DFT results

Formula  Symmetry  System  Method  Remark  Result  experiment
CsNbO₃  R3m  in the TlNbO₃ lattice  HSE12  -  calculated band gap 4.66 eV  -
PtCu2Al2  P3m1  -  AM05  -  energy of formation -0.43 eV/atom  -
Hf2S  P-3m1  -  HSE  -  density of states within about 0.2 eV of the Fermi level 0.208 states/eV per atom; mean Fermi velocity 6.322 10⁵ m/s  -
wurtzite ZnTe  -  biaxially strained by +1.2% in the (101̄0) plane  GGA-PBEsol  without LO-TO splitting  top optical phonon 179 cm-1  unstrained ZnTe (zinc blende, F-43m): highest zone-centre phonon = 177 cm⁻¹ (single crystal, 300 K, off-resonance Raman)
HgBe3S2Se2  Pmm2  +1.6% biaxial strain in the (001) plane  LAK  -  energy relative to the unstrained cell 3.414 meV/atom; mean in-plane stress, positive in tension 1.807 GPa  -
GaAl₃As₄  Pm  -  DFT-LDA  -  calculated band gap 1.10 eV  Ga0.25Al0.75As (alloy, F-43m): band gap = 2.0 eV (300 K, indirect, Schottky barrier photoresponse)
Sc₃Te₂Se  P3̄m1  [0001] axis strained by -4.5%, remaining dimensions unchanged  GGA-PBEsol  -  density of states within about 0.2 eV of the Fermi level 0.650 states/eV per atom; energy relative to the unstrained cell 15.48 meV/atom; uniaxial stress, positive in tension -5.047 GPa  -
NiAuAg₂  R3m  -  r²SCAN  -  energy of formation 0.14 eV/atom  -